DFT results

Ta$_2$W$_3$Mo$_4$ (P$\bar{3}$m1)
functional: LDA
remark: doubtful: it includes the strain energy of another functional's geometry
formation energy per atom: -0.12 eV per atom

IrCuAl2 (Cmme)
functional: GGA-PBEsol
formation energy per atom: -0.66 eV per atom

Ga$_2$GeSe$_5$ (Cmcm)
functional: WC
remark: doubtful: it includes the strain energy of another functional's geometry
formation energy per atom: -0.29 eV per atom

Mo5Ga2C3 (R-3m)
functional: GGA-PBEsol
formation energy per atom: -0.14 eV per atom

Mn$_2$GeAl (P4/mmm)
functional: optB86b-vdW
formation energy per atom: -0.10 eV per atom

Mg$_2$Ga$_2$Te$_2$Se$_3$ (P$\bar{3}$m1)
functional: r²SCAN+D3(BJ)
formation energy per atom: -0.80 eV per atom

BeSnGe$_2$As$_4$ (I$\bar{4}$2m)
functional: PET-MAD-S 1.6 (machine-learned potential)
formation energy per atom: 0.03 eV per atom

Sn$_3$NbN (Pm$\bar{3}$m)
functional: MS0
formation energy per atom: 0.66 eV per atom

Ag2AuIn4 (C2/m)
functional: SevenNet-l3i5 (machine-learned potential)
remark: doubtful: it relaxed to a cell whose proportions differ from the given one's by over 8%
formation energy per atom: -0.09 eV per atom

Sn$_3$C$_4$Si$_3$ (Imm2)
functional: r²SCAN
formation energy per atom: 0.96 eV per atom

KOsO3 (Pm-3m)
functional: r²SCAN
formation energy per atom: -1.40 eV per atom

MgCdGe$_2$As$_4$ (C2), C2 site ordering
functional: HSE
formation energy per atom: -0.25 eV per atom

Pd$_3$Sn (Fm$\bar{3}$m)
functional: MACE-MPA-0 (machine-learned potential)
formation energy per atom: -0.46 eV per atom

orthorhombic Ba2ScBiTi2O9 (Cmmm, no. 65)
functional: r²SCAN
formation energy per atom: -3.09 eV per atom

BaPbIrGe$_2$ (I4mm)
functional: SevenNet-l3i5 (machine-learned potential)
formation energy per atom: -0.38 eV per atom

Au$_9$AgIn$_2$ (I4/mmm), ordered I4/mmm structure with 67% unlike-atom pairs
functional: vdW-DF2
remark: doubtful: it includes the strain energy of another functional's geometry
formation energy per atom: 0.10 eV per atom

Cu2SnS3 (Cc)
functional: N12
remark: doubtful: it includes the strain energy of another functional's geometry
formation energy per atom: -0.30 eV per atom
measured: formation enthalpy = -264 kJ/mol (from its formation enthalpy from sulphides)

TaMo3Se7Te (P3m1)
functional: r²SCAN+D3(BJ)
formation energy per atom: -0.72 eV per atom

Hf$_2$Ni$_2$Zn$_3$ (C2/m)
functional: GGA-PBEsol
formation energy per atom: -0.40 eV per atom

SrCaPd$_2$Sn$_4$Si$_2$ (C2)
functional: r²SCAN+SOC
remark: doubtful: it includes the strain energy of another functional's geometry
formation energy per atom: -0.35 eV per atom

MgScIr$_4$ (F$\bar{4}$3m)
functional: optB88-vdW
formation energy per atom: -0.50 eV per atom

BaAgNiAl$_5$ (Imm2)
functional: r²SCAN
formation energy per atom: -0.33 eV per atom

ScTi$_3$Bi$_2$P$_2$ (P$\bar{3}$m1), ordered P3m1 structure with 2% unlike-atom pairs
functional: r²SCAN+SOC
remark: doubtful: a label or description may not fit the structure that was computed
formation energy per atom: -0.94 eV per atom

SrCu$_2$Se$_2$ (C2/c)
functional: PET-OMat-S (machine-learned potential)
formation energy per atom: -0.81 eV per atom

LaMoO$_4$ (C2/c)
functional: vdW-DF2
remark: doubtful: it includes the strain energy of another functional's geometry
formation energy per atom: -3.04 eV per atom

Cd$_5$Zn$_2$Se$_2$Te$_5$ (R3m)
functional: vdW-DF2
remark: doubtful: it includes the strain energy of another functional's geometry
formation energy per atom: -0.44 eV per atom

Pb$_3$Sc$_2$O$_6$ (I4/mmm)
functional: LDA
remark: doubtful: it includes the strain energy of another functional's geometry
formation energy per atom: -2.32 eV per atom

Sc$_6$FeSe$_2$ (P$\bar{6}$2m)
functional: GGA-PBEsol
formation energy per atom: -0.81 eV per atom

TiIrCoCu (F-43m)
functional: LDA
formation energy per atom: -0.30 eV per atom

In$_3$Al$_3$P$_2$As$_4$ (P3m1)
functional: vdW-DF3-opt1
remark: doubtful: it includes the strain energy of another functional's geometry
formation energy per atom: -0.34 eV per atom

monoclinic AsFI2 (Cm, monoclinic)
functional: rev-vdW-DF2
formation energy per atom: -1.02 eV per atom

K$_4$ThSe$_4$ (C2/m)
functional: r²SCAN
formation energy per atom: -1.62 eV per atom